A (100)-oriented surface of In<sub>2</sub>Sn<sub>5</sub> (Immm, no. 71) (slab thickness = 5.0 Å) was studied in GAM, where its theoretical energy band gap equals 0.00 eV.

Within r2SCAN, the (0001) surface of Ti2Ni2Zn3 (R-3m) (12.4 Å film) is found to have a theoretical energy band gap of 0.00 eV.

Mg<sub>4</sub>Pt<sub>2</sub>Ag (R-3m, no. 166) was studied in HSEsol, where its theoretical energy band gap equals 0.00 eV.

SrAu2SiSe4 (I222) was studied in HISS, where its theoretical energy band gap equals 1.88 eV.

NiFe (P2/m, no. 10) was studied in PBEsol+DMFT, where its theoretical energy band gap equals 0.00 eV.

CaO3 (Aea2) was studied in PBEsol+D3(BJ), where its theoretical energy band gap equals 2.34 eV.

The (100) surface of RuAl2 (Fddd) (3.5 Å film) was studied in HSE06, where its theoretical energy band gap equals 0.00 eV. Measurements on bulk RuAl2 (Fddd) find a band gap of 0.3 eV (polycrystal, 95% dense, Arrhenius fit of resistivity above 500 K).

Within HSE03+SOC, TaNbMoP<sub>3</sub> (Cm, no. 8) is found to have a theoretical energy band gap of 0.00 eV.

Within HSE06, LaYRuCu (F-43m, no. 216) is found to have a theoretical energy band gap of 0.00 eV.

A (100)-oriented surface of Mn<sub>2</sub>FeCo (I4/mmm, no. 139) (slab thickness = 5.2 Å) was studied in HSE06, where its theoretical energy band gap equals 0.00 eV.

Within HSE06, the (101) surface of Fe6Co2N (I4/mmm) (4.1 Å film) is found to have a theoretical energy band gap of 0.00 eV.

Within BEEF-vdW, the (10-10) surface of Cs2InBiI6 (R-3) (5.1 Å film) is found to have a theoretical energy band gap of 1.15 eV.